DFT results

CuNb13O33 (C2/m), +3% (100) biaxial strain by rSCAN => calculated bandgap 1.1 eV
hexagonal Laves phase Mn2Co3Ge (P63/mmc), -0.5% (11-20) biaxial strain by HSE06 => calculated bandgap 0.0 eV
Ba4Hg2AsP3 (P1), P1 ordered phase, 38% dissimilar pairs by HSE06 => calculated bandgap 0.9 eV
Rb2MgMnF6 (P4/mmm), (001) biaxial strain, ε∥ = +1.5%, ε⊥ = 0 by r2SCAN (remark: not the ground state) => calculated bandgap 3.4 eV
FeRuPt4Ni4 (P4mm) by HSE06 => calculated bandgap 0.0 eV
rock-salt HgO, at 16 gigapascals by AM05 => calculated bandgap 0.0 eV [experiment: HgO (Pnma) at ambient pressure: band gap 1.9 eV (powder)]
VIr7 (P-6m2) by r2SCAN+rVV10 => calculated bandgap 0.0 eV
CoPt2Ni8 (C2/m), +1% (010) biaxial strain by LDA => calculated bandgap 0.0 eV
Ga3Al5PAs7 (R3m), at 1.5 gigapascals by r2SCAN => calculated bandgap 1.6 eV
CdHg3Zn3Te7 (R3m) by HSE06 => calculated bandgap 0.8 eV
Al4N2PAs (R3m), (11-20) biaxial strain, ε∥ = +3.6%, ε⊥ = 0 by PBEsol => calculated bandgap 0.0 eV
Zr3Ga4 (Immm) by LDA => calculated bandgap 0.0 eV